First-principles data

Within r2SCAN, rock-salt NpTe is found to have a D(E) averaged from about 0.2 eV below to about 0.2 eV above E_F of 2.476 states/eV per atom, an avg. Fermi velocity v_F of 1.080 10⁵ m/s, a spin polarization P close to the Fermi level of 85.61 % and a largest atomic spin magnetic moment of 4.091 μB.
Within PET-MAD-S 1.6 (machine-learned potential), CaCu₄Sb₂ [P4₂/mnm] is found to have a C44 of 29.93 GPa, a ν_H of 0.371, a polycrystalline P-wave velocity of 3.923 km s⁻¹, a speed of sound (shear waves, polycrystal) of 1.776 km s⁻¹ and a Debye temperature from elastic wave velocities of 227.2 K.
Al₄SnC₂Se [P6̄m2] was studied in PET-OMat-S (machine-learned potential), where its ΔE_f equals -0.08 eV/atom.
WTi2Se6 [P-6m2] was studied in SevenNet-l3i5 (machine-learned potential) (remark: doubtful: it includes the strain energy of another functional's geometry), where its ΔE_f equals -0.88 eV/atom.
As measured, HgS (F-43m) has a volume of 25.05 Å³/atom (diffraction). HgS [R3m] was studied in PBEsol, where its V/N equals 25.4 A^3/atom.
Within PET-OMat-S+D3(BJ) (machine-learned potential), SiBr₃ [R3̄] is found to have a Hill shear modulus of 4.20 GPa, a Hill-averaged Young's modulus of 10.56 GPa, a C11 of 16.06 GPa, a C12 of 5.01 GPa, a C13 of 1.28 GPa and a C33 of 18.15 GPa.
Within SevenNet-l3i5 (machine-learned potential), Cd₄GeTe₅ [R3̄m] is found to have a V/N of 28.5 A^3/atom.
CsCN₅O₂ [Cc] was studied in HSE06, where its density equals 2.554 g/cm^3, its mean nearest-neighbour (NN) spacing equals 1.496 Å, its a equals 12.59 Å, its unit cell dimension b equals 5.554 Å, its lattice constant c equals 9.215 Å and its conventional unit cell angle β equals 94.99 deg.
Within LDA, ZrGa₆ [Fm3̄m] is found to have a softest optical mode frequency at q = 0 (negative if unstable) of 21.89 cm⁻¹.
Hf₂WS₄Se₂ [Cm] was studied in rev-vdW-DF2, where its theoretical energy band gap equals 0.00 eV.
Within HSE06, CdGeGa2O5 [P3m1] is found to have a theoretical smallest direct gap of 2.417 eV.
CdIn₇ [Fm3̄m] was studied in r2SCAN, where its V/N equals 25.8 A^3/atom.
hexagonal Gd2O3 [P-3m1] was studied in TASK, where its largest atomic spin magnetic moment equals 6.746 μB.
Within r2SCAN, Sn₆Si₃C [I4̄m2] is found to have a density of 5.140 g/cm^3, a mean nearest-neighbour (NN) spacing of 2.496 Å, an a of 4.126 Å, a lattice constant c of 30.69 Å and an avg. NN distance at the Sn site (4 neighbors) of 2.676 Å.
Ti₂S₃ [R3̄c] (keeping the V₂S₃ lattice) was studied in r2SCAN-L, where its theoretical energy band gap equals 0.00 eV.
Within LDA, LiAlSe₂ [Aem2] (remark: doubtful) is found to have a reciprocal of the direction-averaged inverse hole effective mass of 0.977 m_0.